First-principles data

Task: estimate the DFT (r2SCAN) result for HfS2Tl (P63/mmc).
Answer: width of the hyperbolic energy window 0.82 eV, chroma in the L*a*b* color space 4, lightness index L* 53, color coordinate a* 2, b* component in CIE L*a*b* color space -3 and smallest eigenvalue of the plasma frequency tensor 1.21 eV

Q: What does DFT (r2SCAN) give for LaO4Ta (C2/c)?
A: The highest Γ-point phonon frequency without LO–TO splitting is 803 cm-1, the frequency of the most intense Raman mode in the 120–400 cm⁻¹ range is 335 cm-1, the Raman scattering efficiency of the strongest peak in the 120–400 cm⁻¹ range is 178.2 10⁻⁹ per cm and steradian, the Raman efficiency summed over all non-longitudinal modes between 120 and 400 cm⁻¹ is 478.9 10⁻⁹ per cm and steradian and the area of the most intense Raman band in the 120–400 cm⁻¹ range as a percentage of the full-spectrum area is 18 %.
In experiments on LaO4Ta (P21/c), the highest zone-centre phonon is 832 cm⁻¹ (polycrystal, 97.5% dense, infrared reflectivity fit).